Calculated properties

compound, space group, case, functional, bulk modulus [GPa], experiment
HfP4O12, Pbcn, -, r²SCAN, 12, -
Ti2Si, I4/mcm, -, r²SCAN, 149, -
HgCuTe2, I-42d, -, r2SCAN+rVV10, 53, -
InBiS, C2/m, -, r2SCAN+rVV10, 19, -
CdMg2Te3, P3m1, -, r2SCAN+rVV10, 40, -
trivanadium pentoxide, P-1, -, r2SCAN+U, 211, "V3O5 (P2/c): bulk modulus 269 GPa (single crystal, isothermal, linear PV fit, diamond anvil cell XRD)"
platinum dinitride, Pa-3, -, r²SCAN, 321, bulk modulus 372 GPa (X-ray equation of state)
MoSc2, Cmcm, -, r²SCAN, 72, -
MgAs2O6, P-31m, -, r2SCAN+rVV10, 157, -
BaGeTeO6, P-6c2, -, r²SCAN, 106, -
V2TaC, Cm, -, r²SCAN, 179, -
InScTe2, R-3m, -, r²SCAN, 34, -
AgMn4Ti5, P4/mmm, ISPIN = 1, r²SCAN, 164, -
Sc35AlSb18P18, P3m1, -, r²SCAN, 85, -
ZnMgRb2F6, P4/mmm, -, r²SCAN, 80, -
AgAsS, Pnma, -, r²SCAN, 53, -
Mg5SeS4, I4/mmm, -, r²SCAN, 76, -
Sn7TiO16, Pmmm, -, r2SCAN+rVV10, 216, -
TlY3, P6_3/mmc, -, r²SCAN, 51, -
SnIrHf, P-62m, -, r²SCAN, 180, -
FeIn31Te16S32, Cm, -, r2SCAN+rVV10, 20, -
CaGeI4, C2/m, -, r2SCAN+rVV10, 16, -
CrCu16Ca15O32, C2/m, -, r2SCAN+U, 128, -
dipotassium disulfide, P-62m, -, r2SCAN+rVV10, 22, -